Simulation summary

MnZn12 in Im-3 by r²SCAN (remark: doubtful; without LO-TO splitting) => highest zone-center phonon 235 cm⁻¹
CdZn2S2Te in P3m1, trigonal by PBEsol => shear modulus (Hill average) 23.70 GPa, Young's modulus (Hill average) 62.88 GPa, elastic constant C11 96.77 GPa, elastic constant C12 42.76 GPa, elastic constant C13 39.01 GPa
fergusonite LaNbO4, [001] axis strained uniaxially by -1.6% by r²SCAN => volume 13.9 Å³ per atom; vs experimental value: unstrained LaNbO4 (C2/c): volume = 13.85 Å³/atom (diffraction)
rock-salt BaTe in Fm-3m, +1.5% biaxial strain in the (001) plane by r²SCAN => density 4.869 g/cm³, mean distance to the nearest neighbour 3.517 Å, shortest distance from Ba to its first shell of neighbours 3.517 Å, longest distance from Ba to its first shell of neighbours 3.584 Å, strain normal to the (001) plane -0.393 %; vs experimental value: unstrained BaTe (Fm-3m): density = 5.13 g/cm³ (298 K)
ordered Zr0.5Ti0.5WN in Amm2, orthorhombic by r²SCAN+SOC => formation energy -0.71 eV per atom
ordered Cs1.5Rb0.5AuP in Pm, monoclinic, -1.5% (001) biaxial strain by r²SCAN => lattice constant a 6.399 Å, lattice constant b 6.547 Å, lattice constant c 6.872 Å, density 5.744 g/cm³, mean distance to the nearest neighbour 3.007 Å, shortest distance from P to its first shell of neighbours 2.401 Å
InN in P-6m2, hexagonal by PBEsol => lowest optical phonon at the zone centre (negative if imaginary) 203.0 cm⁻¹
LiO2Cl in Cmcm, orthorhombic by r²SCAN (remark: doubtful) => hole mass (harmonic mean over directions) 4.739 m_e
BeCd3S4 in I-42m by SCAN (remark: doubtful: it includes the strain energy of another functional's geometry) => formation energy -0.90 eV per atom
Y2O2S in P6_3/mmc, hexagonal by PET-OMat-S+D3(BJ) (machine-learned potential) => volume 16.3 Å³ per atom
YNi4Al in Cmmm, orthorhombic by MACE-MPA-0 (machine-learned potential) => shear modulus (Hill average) 64.65 GPa, Young's modulus (Hill average) 167.4 GPa, Poisson's ratio (Hill average) 0.294, longitudinal speed of sound in a polycrystal 5.687 km/s, transverse speed of sound in a polycrystal 3.070 km/s, elastic Debye temperature 421.8 K; vs experimental value: YNi4Al (Haucke compound, P6/mmm): Debye temperature = 449.4 K (polycrystal, calorimetric, low-temperature calorimetry)
CuGaO2 in Pna21 by r²SCAN => lowest optical phonon at the zone centre (negative if imaginary) 61.47 cm⁻¹
WIr2Si2 in P-3m1, trigonal by r²SCAN => density 14.02 g/cm³, mean distance to the nearest neighbour 2.450 Å, lattice constant a 4.079 Å, lattice constant c 5.132 Å, mean distance from the W site to its 6 nearest neighbours 2.596 Å
Zr2AgAl in Pmm2 by PET-MAD-S 1.6 (machine-learned potential) (remark: doubtful: it relaxed to a cell whose proportions differ from the given one's by over 8%) => volume 19.5 Å³ per atom
BaMgO2 in P4/nmm by PBEsol (remark: doubtful) => hole mass (harmonic mean over directions) 1.498 m_e
Au3Ag2 in C2/m, monoclinic, -1.2% (001) biaxial strain by r²SCAN (remark: without LO-TO splitting) => highest zone-center phonon 155 cm⁻¹
Al2P in P-3m1 by PET-OMat-S (machine-learned potential) => volume 17.1 Å³ per atom
polar orthorhombic HfO2 in Pca2_1, orthorhombic, shear strain of +1.2% between the [100] and [010] directions by HSE06 => calculated smallest direct gap 6.251 eV; vs experimental value: unstrained HfO2 (phase not stated): smallest direct gap = 5.9 eV
Be2SbN3 in Cmc2_1, orthorhombic by LDA => formation energy -0.67 eV per atom
GaAl2PAs2 in I-4m2, +1% uniaxial strain along [001] by PBEsol => volume 22.1 Å³ per atom
Mn3Si in Pm-3m, cubic by PBEsol => magnetic moment 1.20 μB per atom
MoNi in P4/nmm, tetragonal by MS-B86bl => formation energy 0.09 eV per atom
Ti2MoNbRu4 in P4/mmm by optPBE-vdW => volume 15.2 Å³ per atom
Si3C in P-3m1, trigonal by PBEsol (remark: without LO-TO splitting) => highest zone-center phonon 734 cm⁻¹